Q: What does G0W0 and the Bethe-Salpeter equation, for the lowest exciton, which may be dark or indirect give for Sr2Si5N8 (space group Pmn21) (on the r2SCAN structure)?
A: The calculated Eg^opt is 4.61 eV.
As measured, Sr2Si5N8 (Pmn21) has an optical gap of 4.4 eV (approximate, reflection spectrum).

Q: What does r2SCAN with independent particles and HSE06's gap, where absorption reaches 1 per μm give for 2-MnP4 (on the r2SCAN structure) (remark: by direct transitions alone, 0.39 eV above the indirect gap)?
A: The calculated Eg^opt is 1.93 eV.
As measured, MnP4 (monoclinic 8-layer (8L), C2/c) has a band gap of 0.28 eV (single crystal, thermal gap, twice the resistivity activation energy, resistivity vs temperature).

Q: What does r2SCAN with independent particles and HSE06's gap, where absorption reaches 1 per μm give for monazite LaPO4 (on the r2SCAN structure) (remark: by direct transitions alone, 0.20 eV above the indirect gap)?
A: The calculated Eg^opt is 7.69 eV.
In the lab, it shows a band gap of 8.7 eV.

Task: estimate the G0W0 and the Bethe-Salpeter equation, for the lowest exciton, which may be dark or indirect result for Li2WO3(TeO3) (space group P2_1/c, #14) (on the r2SCAN structure).
Answer: calculated Eg^opt 4.48 eV

Q: What does G0W0 and the Bethe-Salpeter equation, for the lowest exciton, which may be dark or indirect give for Ba3InS4Cl (space group I4/mcm, #140) (on the r2SCAN+rVV10 structure) (remark: estimated for the indirect exciton, with the direct one at 4.35 eV)?
A: The calculated Eg^opt is 4.21 eV.

Q: What does r2SCAN with spin-orbit coupling, by independent particles and with the shift to HSE06's gap, where absorption reaches 1 per μm give for AgInTe2 (space group I-42d) (on the r2SCAN+rVV10 structure)?
A: The calculated Eg^opt is 0.95 eV.
Experimentally, AgInTe2 (I-42d) has a band gap of 0.95 eV (photoconductivity).

Task: estimate the G0W0 and the Wannier-Mott model, for the lowest exciton, which may be dark or indirect result for chalcopyrite ZnSnAs2 (on the r2SCAN+rVV10 structure) (remark: with the binding by the Wannier–Mott model).
Answer: calculated Eg^opt 0.68 eV
When ZnSnAs2 (I-42d) is measured, the band gap is 0.73 eV (chalcopyrite, at Γ).

Task: estimate the r2SCAN with spin-orbit coupling, by independent particles and with the shift to HSE06's gap, where absorption reaches 1 per μm result for InI (space group Cmcm, #63) (on the r2SCAN+rVV10 structure) (remark: by direct transitions alone, 0.22 eV above the indirect gap).
Answer: calculated Eg^opt 1.59 eV

Q: What does r2SCAN with independent particles and HSE06's gap, where absorption reaches 1 per μm give for beta-LiGaO2 (on the r2SCAN structure)?
A: The calculated Eg^opt is 5.13 eV.
In the lab, it shows a band gap of 5.6 eV (powder, optical band gap).

Task: estimate the r2SCAN+U with independent particles and HSE06's gap, where absorption reaches 1 per μm result for Mn2Mo3O8 (space group P63mc) (on the r2SCAN+U structure).
Answer: calculated Eg^opt 2.69 eV

Q: What does G0W0 and the Bethe-Salpeter equation, for the lowest exciton, which may be dark or indirect give for Ba4Ge3S9Cl2 (space group P6_3, #173) (on the r2SCAN+rVV10 structure)?
A: The calculated Eg^opt is 3.92 eV.
In the lab, it shows a band gap of 2.91 eV (hexagonal).

Task: estimate the r2SCAN+rVV10 with independent particles and HSE06's gap, where absorption reaches 1 per μm result for Ba2GdInSe5 (space group Cmc2_1, #36) (on the r2SCAN+rVV10 structure).
Answer: calculated Eg^opt 2.14 eV
Measurements on it find a band gap of 2.24 eV (diffuse reflectance).